At the DFT (PBE) level, AgCrSeTe [R3m] (ε_biax = -1.5% in the (0001) plane) shows a net spin moment of 0.75 μ_B/atom.
According to DFT (PBE), Co3Al [P-3m1] (-2% uniaxial strain along [11-20]) has a net spin moment of 0.00 μ_B/atom.
According to DFT (PBE), Co3Ir [Pmm2] (ε_biax = +2% in the (001) plane) has a net spin moment of 1.34 μ_B/atom.
According to DFT-LDA, AgCrTe2 [R3m] has a net spin moment of 0.75 μ_B/atom.
At the PBE+U level, YAgCoF6 [P321] shows a net spin moment of 0.33 μ_B/atom.
At the LDA (VWN) level, Pd2MnPt3Ni2 [Cmmm] shows a net spin moment of 0.61 μ_B/atom.
According to PBE+U, skutterudite EuRu4P12 has a net spin moment of 0.41 μ_B/atom. As measured, it has a saturation moment per atom of 0.35 μB (filled skutterudite, single crystal, 2 K, near saturation at 0.3 T).
At the rSCAN level, B2 MnZn shows a net spin moment of 0.00 μ_B/atom.
At the DFT (PBE) level, MoFeB2 [I4_1md] shows a net spin moment of 0.44 μ_B/atom.
At the LAK level, Ta3Zr2CrN6 [P3m1] shows a net spin moment of 0.22 μ_B/atom.
According to DFT (PBEsol), HfCoNiSi2 [I-4m2] (ε_biax = +1.2% in the (110) plane) has a net spin moment of 0.09 μ_B/atom.
According to RPBE, fct iron platinum has a net spin moment of 1.68 μ_B/atom. In the lab, it shows a net moment of 1.7 μB/atom.